Computed values

crystal, space group, method, electronic permittivity by r2SCAN, experimental value
monoclinic Be2BPN4, Pc, r2SCAN meta-GGA, 4.40, -
monoclinic HgInGaSe2S2, C2, r2SCAN meta-GGA, 6.88, -
orthorhombic AgCu2TaSe4, Pma2, r2SCAN meta-GGA, 6.03, -
cristobalite-type BPO4, I-4, r2SCAN meta-GGA, 2.56, "electronic permittivity 2.7 (tetragonal I-4, single crystal, in the basal plane, 300 K, FTIR reflectivity)"
tetragonal Rb2CaMgF6, P4/mbm, r2SCAN meta-GGA, 2.12, -
monoclinic K2SeS4, C2, r2SCAN meta-GGA, 3.70, -
GaAlO3, R3c, r2SCAN meta-GGA, 3.52, -
orthorhombic KZn2H5, Pnma, r2SCAN meta-GGA, 3.21, -
cubic BaPbAlTaO6, F-43m, r2SCAN meta-GGA, 5.10, -
NaLiBe3O4, I4/m, r2SCAN meta-GGA, 2.75, -
rhombohedral KAcN2H2, R-3m, r2SCAN meta-GGA, 4.25, -
rhombohedral MgIn10Se8S8, R-3m, r2SCAN meta-GGA, 7.85, -
K4Mg2SiAs4, I-42m, r2SCAN meta-GGA, 5.65, -
rhombohedral BiAlO3, -, r2SCAN meta-GGA, 5.43, -
Ti2Ta2O9, C2/c, r2SCAN meta-GGA, 5.75, -
SrBiO3, P21/c, r2SCAN meta-GGA, 6.99, -
Hg2Zn3Sn5P10, Fdd2, r2SCAN meta-GGA, 11.82, -
hexagonal Sr3MgCdAs2Se2, P63mc, r2SCAN meta-GGA, 6.57, -
RaHfN2, Pna21, r2SCAN meta-GGA, 5.70, -
NaGaO2, Pnma, r2SCAN meta-GGA, 3.00, -
triclinic Ba10(O2)(PO4)6, P-1, r2SCAN meta-GGA, 2.89, -
tetragonal ZnBeAlPN4, I-4, r2SCAN meta-GGA, 4.60, -
orthorhombic BaCaSi, Pnma, r2SCAN meta-GGA, 14.04, -
orthorhombic In12Ga11Sn2P23, Pmm2, r2SCAN meta-GGA, 10.84, -